Computed values

tetragonal ordered Ta0.5Nb0.5P in P4/mmm by PBEsol (remark: doubtful) → average Fermi velocity 6.251 10⁵ m/s
Au2AgSn in P-6m2 by PBEsol (remark: doubtful) → average Fermi velocity 7.570 10⁵ m/s, unscreened plasma frequency along c 6.479 eV
α-tantalum hemicarbide in P-3m1, under 9 GPa by PBEsol (remark: doubtful) → average Fermi velocity 4.109 10⁵ m/s
cubic ReO3 in Pm-3m, -1.5% uniaxial strain along [110] by PBEsol → average Fermi velocity 8.764 10⁵ m/s, direction-averaged Drude plasma frequency 5.856 eV, ⟨ρλ⟩ (orientational average) 12.86 10⁻¹⁶ Ω m², ΔE vs. the undeformed cell 2.138 meV per atom, uniaxial stress (+ tensile, − compressive) -3.495 GPa; vs lab value: ReO3 (Pm-3m): plasma energy 5.5 eV (by Drude analysis of optical data, on a bulk sample)
AuCu3-type In3Y in Pm-3m by r2SCAN+rVV10 (remark: doubtful) → average Fermi velocity 6.716 10⁵ m/s
hexagonal close-packed lanthanum by revTPSS (remark: doubtful) → average Fermi velocity 2.935 10⁵ m/s
nickeline (nickel arsenide) by PBE (remark: doubtful) → average Fermi velocity 5.432 10⁵ m/s
fcc silver, -0.75% biaxial strain parallel to (001) by r²SCAN → average Fermi velocity 14.68 10⁵ m/s, direction-averaged Drude plasma frequency 9.352 eV, intraband plasma frequency ω_p (E ∥ ab) 9.351 eV, unscreened plasma frequency along c 9.354 eV, ⟨ρλ⟩ (orientational average) 8.461 10⁻¹⁶ Ω m², ρ_0λ within the basal plane 8.479 10⁻¹⁶ Ω m²; vs lab value: unstrained Ag (Fm-3m): plasma energy 9.12 eV (Drude model), plasma energy 9.1 eV (300 K, infrared Drude fit), plasma energy 9 eV
hcp magnesium, under 2 GPa by PBEsol → average Fermi velocity 10.29 10⁵ m/s, shear modulus (VRH average) 23.24 GPa, aggregate Young's modulus Y (VRH) 59.63 GPa, elastic stiffness coefficient c11 78.57 GPa, elastic stiffness coefficient c12 34.82 GPa, elastic stiffness coefficient c13 25.51 GPa; vs lab value: Mg (P63/mmc) at ambient pressure: C11 59.7 GPa (experimental value quoted from the AIP Handbook), C13 21.7 GPa (single crystal, 298 K, adiabatic, ultrasonic pulse); Mg (hcp, P63/mmc) at ambient pressure: shear modulus 17.3 GPa (polycrystal), Young's modulus 45 GPa (298 K), C12 26.2 GPa (single crystal, 298 K)
LiGa2Ge in Fm-3m by PBEsol (remark: doubtful) → average Fermi velocity 7.005 10⁵ m/s
cubic AlMg in Fd-3m, lattice parameters set to LiAl values by RPBE+SOC (remark: doubtful) → average Fermi velocity 10.09 10⁵ m/s
orthorhombic barium monosilicide in Cmcm by r²SCAN (remark: doubtful) → average Fermi velocity 2.902 10⁵ m/s
B2 cobalt aluminide in Pm-3m, uniaxial [001] strain of -2% by PBEsol (remark: doubtful) → average Fermi velocity 2.902 10⁵ m/s
trigonal MoNbTa in P3m1 by optB88-vdW (remark: doubtful) → average Fermi velocity 4.884 10⁵ m/s
cubic In3La in Pm-3m, uniaxial [110] strain of +4.5% by r²SCAN (remark: doubtful) → average Fermi velocity 6.071 10⁵ m/s, ΔE vs. the undeformed cell 12.32 meV per atom
tetragonal copper dialuminide in P4/mmm by PBE (remark: doubtful) → average Fermi velocity 10.22 10⁵ m/s